Computed values

## Ga2AlP3 (Imm2), (010) surface, 11.7 Å film
PET-MAD-S 1.6 (machine-learned potential) results
surface energy: 0.9 J/m²

## WS2, V substituting for W in a sheet, 14.3% V
PBEsol results
height between the outermost atoms: 3.131 Å
mean distance from the doped site to its 6 nearest neighbours: 2.344 Å
change in area per atom: 0.217 %

## O3-potassium chromium disulfide (11-20) surface, 3.6 Å slab
r2SCAN results
surface energy: 0.4 J/m²

## rubidium graphite (10-10) surface (P6/mmm, No. 191), 12.9 Å slab
PBE results
mean distance to the nearest neighbour: 1.630 Å
distance between the film's outermost nuclei: 13.80 Å
shortest distance between two atoms: 1.434 Å

## TiSTe (P3m1, No. 156), 2D slab, 3-layer-thick film
PBE+D3(BJ) results
cleavage energy: 0.6 J/m²

## B3 aluminium antimonide
GW (G₀W₀@PBE) results
calculated band gap: 1.6 eV
measured: band gap = 1.58 eV (indirect)

## Sn2CSi (P3m1, No. 156)
PBE results
density of states within about 0.2 eV of the Fermi level: 0.160 states/eV per atom
mean Fermi velocity: 3.461 10⁵ m/s

## IrCo2 (001) surface (C2/c, No. 15), 6.3 Å slab
PBE results
density of states within about 0.2 eV of the Fermi level: 1.388 states/eV per atom
spin polarisation near the Fermi level: 4.84 %
largest spin moment on one atom: 1.770 μB

## ordered AlSb0.25As0.75 (P-43m, No. 215), neutral antimony vacancy, 32-atom cell, chemical potentials of the pure elements
PBE results
formation energy: 3.4 eV

## HfZr2Ti3N6 (P1)
optB88-vdW results
density of states within about 0.4 eV of the Fermi level: 0.401 states/eV per atom

## MnP-type tungsten monophosphide (100) surface (Pnma, No. 62), 11.5 Å slab
PBE results
surface energy: 2.2 J/m²

## δ-Al3Ni2
PET-OMat-S (machine-learned potential) results
formation energy: -0.6 eV per atom
measured: formation enthalpy = -67.5 kcal/mol (298 K)

## gold, thin film exposing the (111) face, ~12 Å thick
PBE results
density of states within about 0.2 eV of the Fermi level: 0.309 states/eV per atom

## ordered GeS0.5Se0.5 (P21/m, No. 11)
WC results
calculated band gap: 0.9 eV
measured: GeS0.5Se0.5 (alloy, Pnma): band gap = 1.38 eV (polarised absorption and photoreflectance)

## WMoSe3Te (P3m1), neutral Te-on-Se antisite (site 3 of 3), 24-atom cell, from the pure elements
LDA results
remark: doubtful: it includes the strain energy of another functional's geometry
formation energy: 0.6 eV

## PbGeO4, thin film exposing the (010) face, t_film ≈ 10 Å, surface ∥ parent {110}_tet, S replacing the outermost O
PBE results
mean distance to the nearest neighbour: 2.029 Å
height between the outermost atoms: 10.68 Å
distance from a replaced site to the nearest atom of the rest of the film: 2.338 Å